Calculated properties

GGA-PBEsol predicts that Ni3ZnSi2 (space group P6/mmm) has an elastic tensor component C33 of 351.1 GPa, an elastic tensor component C44 of 88.20 GPa, a direction-averaged ω_p of 5.288 eV, a ħω_p,ab of 3.270 eV, a ħω_p,c of 7.905 eV and a ρ × λ (directional average) of 11.37 10⁻¹⁶ Ω m².
HSE03+SOC gives Sc2RuNi (space group Fm-3m) a theoretical band gap E_g of 0.0 eV.
HSE predicts that TaSi2C3 (space group P3m1) (on the lattice of TiSi2C3) has a DOS within ~0.2 eV of E_F of 0.242 states/eV per atom.
HSE gives BaSrAgBi (space group F-43m) (at 4 GPa) a theoretical band gap E_g of 0.2 eV.
r²SCAN gives CaPdSi (space group P4/nmm) a calculated density of 4.727 g/cm^3, a mean nearest-neighbour distance of 2.684 angstrom, a unit cell dimension a of 4.295 angstrom, a c lattice constant of 6.650 angstrom and a mean Pd-site bond distance (CN = 4) of 2.489 angstrom.
rSCAN gives InSeF (space group C2/m) a hole effective mass (harmonic mean over directions) of 0.695 mₑ.
optB86b-vdW gives TiAuZnGa (space group Pmmm) a theoretical band gap E_g of 0.0 eV.
rVV10 predicts that GeSe (space group Cmcm) has an atomic volume of 27 Å^3/atom. As measured, GeSe (Pnma) has a volume of 22.91 Å³/atom (diffraction).
revTPSS predicts that CoAgInSe3 (space group Cm) (remark: not the ground state; doubtful: it includes the strain energy of another functional's geometry) has a ΔE_f of -0.2 eV/atom.
HSE gives Ca3SSe2 (space group Immm) a theoretical band gap E_g of 3.1 eV.
HISS predicts that LaRh2Zn3 (space group P6/mmm) (+1% strain applied along the [1-100] axis) has a DOS within ~0.2 eV of E_F of 0.478 states/eV per atom, a strain energy E_s of 0.330 meV/atom and a uniaxial tensile stress (negative in compression) of 0.691 GPa.
GGA-PBEsol predicts that Ir2PtNi (space group I-4m2) (+1.5% biaxial (001) strain at constant perpendicular cell length) has a theoretical band gap E_g of 0.0 eV.
PBEsol+DMFT predicts that Li2PdF3Cl (space group Amm2) has a maximum long-time d-shell magnetic moment in the paramagnetic phase of 0.550 μB and a largest instantaneous d-shell magnetic moment of 0.952 μB.
r²SCAN predicts that La2Cu2SbP (space group P-6m2) (on the lattice of La2Pt2SbP) (remark: doubtful) has a basal-plane resistivity due to electron-phonon scattering at 300 K of 141.8 μΩ·cm, a phonon-induced electrical resistivity in the c direction at 300 K of 311.9 μΩ·cm, an electron-phonon coupling constant λ of 1.278 and a 300 K electron mean free path of 0.969 nm.
HSEsol predicts that Cs2SnHgCl6 (space group R-3) (in the Cs2SnHgBr6 lattice) has a theoretical band gap E_g of 1.5 eV.
B1WC gives 2H-SiC (+1.6% strain applied along the [1-100] axis) a theoretical direct band gap of 4.916 eV. When unstrained SiC (cubic, F-43m) is measured, the smallest direct gap is 6.0 eV (300 K).
TPSS gives MgAs2P2 (space group P21/c) a ΔE_f of -0.3 eV/atom.
WC gives KYSSe (space group R3m) a ΔE_f of -1.9 eV/atom.
Stillinger-Weber (force field) predicts that CdZn4S2Te3 (space group R3m) has an elastic tensor component C44 of 26.35 GPa, a Poisson's ratio (Hill) of 0.315, a longitudinal wave velocity of the polycrystalline aggregate of 4.704 km s⁻¹, an aggregate shear-wave velocity V_S of 2.445 km s⁻¹ and a Debye characteristic temperature from elastic data of 275.3 K.
HSEsol predicts that Ti2YS (space group R3m) (in the Ti2InS lattice) has a theoretical band gap E_g of 0.0 eV.
DD-r2SCANH+SOC gives HfSn2PtS8 (space group C2/m) a theoretical direct band gap of 1.915 eV.
r2SCAN-L predicts that TiNbAl6 (space group Cmmm) has an atomic volume of 16 Å^3/atom.
GGA-PBEsol gives GeSiO4 (space group Cmmm) (P = 9 GPa) an atomic volume of 8 Å^3/atom.
HSE predicts that In4N2PAs (space group Pm) has a DOS within ~0.2 eV of E_F of 0.105 states/eV per atom.
MS0 gives LiCuAl2Se4 (space group I-4) a hole effective mass (harmonic mean over directions) of 0.938 mₑ.
MACE-MPA-0 (machine-learned potential) gives Ti2PdAl3 (space group R-3m) a lowest zone-centre optic mode frequency (negative when imaginary) of 85.31 1/cm.
GFN1-xTB (tight binding) predicts that In5P4As (space group R3m) (remark: without LO-TO splitting) has a highest phonon wavenumber at q = 0 (without LO–TO splitting) of 349 1/cm.
AM05 predicts that ZrCoNiSi2 (space group I-4m2) (+1% strain applied along the [001] axis) has a theoretical band gap E_g of 0.0 eV.
HSE12 predicts that L12 FePt3 (remark: not the ground state) has a net magnetic moment μ of 1.4 μ_B/atom. Experimentally, FePt3 (disordered, Fm-3m) has a saturation moment per atom of 1 μB (disordered by plastic deformation, 24.9 at.% Fe).
GGA-PBEsol predicts that Sn11C (space group P3m1) has a compression modulus of 45 GPa.
r²SCAN gives In2GaAs2Sb (space group Cm) a unit cell dimension a of 14.33 angstrom, a b-axis lattice constant of 4.308 angstrom, a c lattice constant of 6.119 angstrom, a calculated density of 5.539 g/cm^3, a mean nearest-neighbour distance of 2.566 angstrom and a β (conventional cell) of 115.0 deg.
HSE predicts that InGaBSb3 (space group Cm) (remark: doubtful) has a theoretical band gap E_g of 0.3 eV.